Computed values

PbSnO3 (space group R-3)
functional: DFT (r2SCAN)
volume per atom: 17.4 Å³/atom
measured: PbSnO3 (Fd-3m): volume = 15.39 Å³/atom (diffraction)

AuCd₅ (space group P-62m, hexagonal)
functional: DFT (r2SCAN)
volume per atom: 20.1 Å³/atom

La2Ag2O5 (space group C2/m), at 4 GPa
functional: hybrid DFT (HSE06)
volume per atom: 14.6 Å³/atom

BaCuZnIn (space group R3m)
functional: SevenNet-0 (machine-learned potential)
volume per atom: 26.6 Å³/atom